Formula	Space group	System	Functional	Remark	Result	expt.
FeCoC2O6	R-3, no. 148	-2.4% biaxial strain in the (0001) plane	LDA	-	strain normal to the (0001) plane 3.313 %	-
AlBAs2	I212121, no. 24	-3% uniaxial strain along [001]	PBEsol	-	hole mass (harmonic mean over directions) 0.246 m_e; energy relative to the unstrained cell 4.867 meV/atom; uniaxial stress, positive in tension -2.797 GPa	-
Ge2Bi2Te5	R3m, no. 160	-	LDA	-	computed smallest direct gap 0.341 eV	-
In5P2As2Sb	Imm2	+3% biaxial strain in the (001) plane, other dimensions held	PBE	-	energy relative to the unstrained cell 16.75 meV/atom; mean in-plane stress, positive in tension 2.849 GPa	-
indium(III) phosphide (InP)	-	+1.5% biaxial strain in the (001) plane	Vashishta (force field)	-	lowest optical phonon at the zone centre (negative if imaginary) 308.7 cm⁻¹	-
In4Ga2P3As3	Cm	-1% biaxial strain in the (001) plane	HSE06@PBE	-	computed band gap 1.02 eV	-
Zr3Fe4Sb2	P-62m, no. 189	-	PW91	-	computed band gap 0.00 eV	-
bismuth triselenide (Bi2Se3)	Pnma, no. 62	-	LDA	-	hole mass (harmonic mean over directions) 0.453 m_e	Bi2Se3 (R-3m): hole mass = 0.12 m_e
selenium disulfide (SeS2)	C2, no. 5	at 4 GPa	PBE+D3(BJ)	-	volume 20.0 Å³ per atom	-
Pb2BiVO6	P4/mmm, no. 123	at 2 GPa	PBEsol	not the ground state	lattice constant a 4.137 Å; lattice constant c 8.077 Å; density 9.253 g/cm³; mean distance to the nearest neighbour 2.110 Å; shortest distance from Bi to its first shell of neighbours 2.068 Å; longest distance from Bi to its first shell of neighbours 2.248 Å	-
SiO2	P6222	+0.75% biaxial strain in the (10-10) plane	MACE-MPA-0 (machine-learned potential)	-	energy relative to the unstrained cell 1.056 meV/atom; mean in-plane stress, positive in tension 1.611 GPa	-
Co5AuSn2	Amm2, no. 38	on the lattice of Pd5AuSn2	PBEsol	-	magnetic moment 0.97 μB per atom	-
LaLuN2	P4/mmm, no. 123	-	LDA	-	lowest optical phonon at the zone centre (negative if imaginary) -441.4 cm⁻¹	-
anatase hafnium dioxide	I41/amd, no. 141	-	GW (G₀W₀@PBEsol)	-	computed smallest direct gap 6.760 eV	HfO2 (monoclinic, P21/c): smallest direct gap = 5.61 eV (powder, 300 K, diffuse reflectance)
SrLaGaO4	I4mm	+2% uniaxial strain along [110]	PBE	-	electron effective mass 0.70 electron masses	-
Al3TaO7	C2221, no. 20	-	MACE-MPA-0 (machine-learned potential)	-	volume 10.4 Å³ per atom	-
hcp metallic lithium	-	-1% uniaxial strain along [11-20]	r²SCAN+rVV10	-	density of states within about 0.2 eV of the Fermi level 0.455 states/eV per atom; mean Fermi velocity 8.448 10⁵ m/s; energy relative to the unstrained cell 0.041 meV/atom; uniaxial stress, positive in tension -0.057 GPa	-
SnSi5	Imm2, no. 44	-	PBEsol	-	transverse speed of sound in a polycrystal 3.995 km/s; elastic Debye temperature 469.9 K	-
AgCuIn	R3m, no. 160	-	PBE	-	volume 18.2 Å³ per atom	-
ordered ZrPCl0.5Br0.5	-	free-standing 2D crystal, +1% biaxial strain in its plane	r²SCAN	doubtful	electron affinity 3.93 eV	-
ordered In0.5Ga0.5S	I222, no. 23	-	LDA	doubtful: it includes the strain energy of another functional's geometry	formation energy -0.51 eV per atom	-
strontium aluminum niobate (Sr2AlNbO6)	P4/mmm, no. 123	-	PBE	doubtful	hole mass (harmonic mean over directions) 1.384 m_e	-
PbSi3C3Sn	P3m1	-1.6% biaxial strain in the (0001) plane	r²SCAN+rVV10	-	strain normal to the (0001) plane 0.164 %	-
PdPtCo2O4	C2/m, no. 12	-	LDA	-	computed band gap 0.00 eV	-